Computed values

Task: estimate the GGA-PBE result for Cr3Si-type trimolybdenum silicide.
Answer: cell volume per atom 14.8 A^3/atom
When it is measured, the volume is 14.58 Å³/atom (diffraction).

Task: estimate the GGA-PBE result for monoclinic ordered Ga0.5Sc0.5AlBN3 in Cm.
Answer: cell volume per atom 9.7 A^3/atom